Computed values

compound, space group, case, method, remark, result, experiment
LaYPS, R3m, -, r2SCAN, -, lattice parameter along the a axis 4.088 Å; c lattice constant 20.17 Å; density ρ 4.963 g/cc; average nearest-neighbour interatomic distance 2.852 Å, -
orthorhombic Al4NP3, "Amm2, no. 38", under biaxial strain of +0.75% in the (001) plane, PBEsol, -, lattice parameter along the a axis 3.687 Å; b-axis lattice constant 7.439 Å; c lattice constant 10.26 Å; density ρ 2.535 g/cc; average nearest-neighbour interatomic distance 2.147 Å; smallest first-neighbour distance of nitrogen 1.971 Å, -
monoclinic Bi2Te2O7, "C2/m, no. 12", -, r2SCAN, -, lattice parameter along the a axis 8.162 Å; b-axis lattice constant 7.838 Å; c lattice constant 5.852 Å; density ρ 7.040 g/cc; average nearest-neighbour interatomic distance 2.015 Å; β (conventional cell) 98.37 deg, -
monoclinic Mg2Zn3Se3Te2, "Cm, no. 8", -, r2SCAN, -, lattice parameter along the a axis 14.02 Å; b-axis lattice constant 4.213 Å; c lattice constant 10.37 Å; density ρ 4.606 g/cc; average nearest-neighbour interatomic distance 2.521 Å; β (conventional cell) 119.8 deg, -
monoclinic Mg2HfO4, "C2/m, no. 12", under biaxial strain of -1.5% in the (100) plane, r2SCAN, -, lattice parameter along the a axis 11.12 Å; b-axis lattice constant 3.252 Å; c lattice constant 5.056 Å; density ρ 5.502 g/cc; average nearest-neighbour interatomic distance 1.964 Å; smallest first-neighbour distance of magnesium 1.937 Å, -
tetragonal MgNaAgSnS4, "I-4, no. 82", -, r2SCAN, -, lattice parameter along the a axis 5.977 Å; c lattice constant 11.16 Å; density ρ 3.351 g/cc; average nearest-neighbour interatomic distance 2.474 Å; smallest first-neighbour distance of sulfur 2.411 Å; maximum first-shell S–neighbour separation r_max 2.684 Å, -
tetragonal ScGaCo2, "I4/mmm, no. 139", -, r2SCAN, -, lattice parameter along the a axis 4.176 Å; c lattice constant 5.905 Å; density ρ 7.498 g/cc; average nearest-neighbour interatomic distance 2.557 Å; avg. distance from Ga to its 8 NNs 2.557 Å, -
rhombohedral Al4C3, "R-3m, no. 166", uniaxial strain ε = -1.5% along [1-100], r2SCAN, -, lattice parameter along the a axis 3.301 Å; c lattice constant 24.96 Å; density ρ 3.014 g/cc; average nearest-neighbour interatomic distance 1.953 Å; smallest first-neighbour distance of carbon 1.914 Å; maximum first-shell C–neighbour separation r_max 2.172 Å, "unstrained Al4C3 (9R, R-3m): a = 3.33, c = 24.89 Å (X-ray diffraction); unstrained Al4C3 (R-3m): density 2.99 g/cm³ (specific gravity)"
monoclinic MgSnO3, "P2_1/m, no. 11", -, r2SCAN+D3(BJ), -, lattice parameter along the a axis 5.694 Å; b-axis lattice constant 3.232 Å; c lattice constant 7.764 Å; density ρ 4.679 g/cc; average nearest-neighbour interatomic distance 1.966 Å; β (conventional cell) 108.4 deg, -
monoclinic VP2, "C2/m, no. 12", -, r2SCAN, -, lattice parameter along the a axis 8.411 Å; b-axis lattice constant 3.112 Å; c lattice constant 7.156 Å; density ρ 4.586 g/cc; average nearest-neighbour interatomic distance 2.370 Å; β (conventional cell) 119.2 deg, "a = 8.463, b = 3.105, c = 7.169 Å (Rietveld refinement of powder XRD, on the paper's own axes), density 4.557 g/cm³ (X-ray)"
In3GaP3As, Amm2, +3% biaxial strain in the (001) plane, HSE06, -, lattice parameter along the a axis 4.259 Å; b-axis lattice constant 8.503 Å; c lattice constant 11.35 Å; density ρ 4.704 g/cc; average nearest-neighbour interatomic distance 2.499 Å; smallest first-neighbour distance of gallium 2.423 Å, -
tetragonal SrCaLa4In2N2, "I4/mmm, no. 139", uniaxial strain ε = +3.6% along [110], r2SCAN, -, lattice parameter along the a axis 7.358 Å; c lattice constant 10.14 Å; density ρ 5.700 g/cc; average nearest-neighbour interatomic distance 2.758 Å; smallest first-neighbour distance of calcium 2.462 Å; maximum first-shell Ca–neighbour separation r_max 2.462 Å, -
tetragonal Mg2Sc3Cu, "P4/mmm, no. 123", -, r2SCAN, -, lattice parameter along the a axis 3.278 Å; c lattice constant 11.90 Å; density ρ 3.207 g/cc; average nearest-neighbour interatomic distance 2.980 Å, -
PdGaO2, R-3m, -, r2SCAN, -, lattice parameter along the a axis 2.928 Å; c lattice constant 18.22 Å; density ρ 7.666 g/cc; average nearest-neighbour interatomic distance 1.984 Å; avg. distance from Ga to its 6 NNs 1.971 Å, -
tetragonal Cd3Zn2Sn, "P4/mmm, no. 123", -, r2SCAN, "doubtful: the k-mesh, or the interpolation on it, may be too coarse", lattice parameter along the a axis 3.105 Å; c lattice constant 12.68 Å, -
trigonal Ta2Sn2S7Se, "P3m1, no. 156", -, r2SCAN+rVV10, -, lattice parameter along the a axis 3.533 Å; c lattice constant 23.99 Å; density ρ 5.782 g/cc; average nearest-neighbour interatomic distance 2.526 Å, -
orthorhombic SrTiSi2O7, "Cmcm, no. 63", uniaxial strain ε = -0.75% along [001], r2SCAN, -, lattice parameter along the a axis 5.362 Å; b-axis lattice constant 14.48 Å; c lattice constant 7.030 Å; density ρ 3.695 g/cc; average nearest-neighbour interatomic distance 1.712 Å; smallest first-neighbour distance of oxygen 1.589 Å, -
orthorhombic YRhNiIn, "Imm2, no. 44", -, r2SCAN, -, lattice parameter along the a axis 4.630 Å; b-axis lattice constant 4.631 Å; c lattice constant 6.554 Å; density ρ 8.634 g/cc; average nearest-neighbour interatomic distance 2.836 Å; avg. distance from Y to its 8 NNs 2.836 Å, -
monoclinic TeSe2, "C2/m, no. 12", uniaxial strain ε = -1% along [001], r2SCAN+D3(BJ), -, lattice parameter along the a axis 8.136 Å; b-axis lattice constant 3.953 Å; c lattice constant 5.282 Å; density ρ 5.588 g/cc; average nearest-neighbour interatomic distance 2.542 Å; smallest first-neighbour distance of selenium 2.395 Å, -
tetragonal ScRuCo2C, "P4/mmm, no. 123", under biaxial strain of +1% in the (001) plane, r2SCAN, -, lattice parameter along the a axis 3.875 Å; c lattice constant 4.006 Å; density ρ 7.614 g/cc; average nearest-neighbour interatomic distance 2.111 Å; smallest first-neighbour distance of ruthenium 2.003 Å; maximum first-shell Ru–neighbour separation r_max 2.003 Å, -
SrMn2Sb2, P-3m1, +2% biaxial strain in the (0001) plane, PBEsol, not the ground state, lattice parameter along the a axis 4.344 Å; c lattice constant 7.808 Å; density ρ 5.738 g/cc; average nearest-neighbour interatomic distance 2.751 Å; smallest first-neighbour distance of strontium 3.292 Å; maximum first-shell Sr–neighbour separation r_max 3.292 Å, "unstrained SrMn2Sb2 (P-3m1): a = 4.58, c = 7.73 Å (single crystal, 120 K, single-crystal XRD)"
monoclinic Ba4PI4Br, "C2/m, no. 12", -, r2SCAN, -, lattice parameter along the a axis 21.47 Å; b-axis lattice constant 4.844 Å; c lattice constant 9.275 Å; density ρ 4.168 g/cc; average nearest-neighbour interatomic distance 3.349 Å; β (conventional cell) 105.3 deg, -
rhombohedral In4PSb3, "R3m, no. 160", under biaxial strain of -1.5% in the (0001) plane, r2SCAN, -, lattice parameter along the a axis 4.455 Å; c lattice constant 44.78 Å; density ρ 5.537 g/cc; average nearest-neighbour interatomic distance 2.712 Å; smallest first-neighbour distance of antimony 2.778 Å; maximum first-shell Sb–neighbour separation r_max 2.840 Å, -
ZrSnSSe3, P3m1, at 1.5 GPa, r2SCAN+rVV10, -, lattice parameter along the a axis 3.751 Å; c lattice constant 11.91 Å; density ρ 5.477 g/cc; average nearest-neighbour interatomic distance 2.647 Å, -
Mo2RuNi, P4/mmm, -, r2SCAN, -, lattice parameter along the a axis 3.789 Å; c lattice constant 3.818 Å; density ρ 10.65 g/cc; average nearest-neighbour interatomic distance 2.680 Å, -
rhombohedral InGa2AlO6, "R-3, no. 148", -, r2SCAN, -, lattice parameter along the a axis 5.162 Å; c lattice constant 13.64 Å; density ρ 5.971 g/cc; average nearest-neighbour interatomic distance 1.927 Å; smallest first-neighbour distance of oxygen 1.899 Å; maximum first-shell O–neighbour separation r_max 2.177 Å, -
trigonal BaLaZn2Si2, "P-3m1, no. 164", -, r2SCAN, -, lattice parameter along the a axis 4.271 Å; c lattice constant 9.345 Å; density ρ 5.209 g/cc; average nearest-neighbour interatomic distance 2.775 Å; smallest first-neighbour distance of lanthanum 3.246 Å; maximum first-shell La–neighbour separation r_max 3.259 Å, -
SrSbN, P21/m, -, r2SCAN, -, lattice parameter along the a axis 5.457 Å; b-axis lattice constant 4.417 Å; c lattice constant 6.036 Å; density ρ 5.130 g/cc; average nearest-neighbour interatomic distance 2.181 Å; avg. distance from Sr to its 4 NNs 2.633 Å, -
GaBP2, P-4m2, -1.2% biaxial strain in the (110) plane, PBEsol, -, lattice parameter along the a axis 3.468 Å; c lattice constant 5.070 Å; density ρ 3.881 g/cc; average nearest-neighbour interatomic distance 2.093 Å; smallest first-neighbour distance of phosphorus 2.032 Å; maximum first-shell P–neighbour separation r_max 2.277 Å, -
NbAs, I41md, -, r2SCAN, -, lattice parameter along the a axis 3.457 Å; c lattice constant 11.76 Å; density ρ 7.934 g/cc; average nearest-neighbour interatomic distance 2.623 Å; avg. distance from As to its 6 NNs 2.627 Å, "a = 3.45, c = 11.671 Å (single crystal, 295 K, single-crystal X-ray diffraction), density 7.93 g/cm³ (tetragonal)"
tetragonal WNi2Cu, "P4/mmm, no. 123", -, r2SCAN, -, lattice parameter along the a axis 2.654 Å; c lattice constant 6.825 Å; density ρ 12.60 g/cc; average nearest-neighbour interatomic distance 2.507 Å, -
monoclinic MnCo4Pd, "P2/m, no. 10", -, r2SCAN, -, lattice parameter along the a axis 4.378 Å; b-axis lattice constant 2.648 Å; c lattice constant 6.303 Å; density ρ 9.032 g/cc; average nearest-neighbour interatomic distance 2.467 Å; β (conventional cell) 92.63 deg, -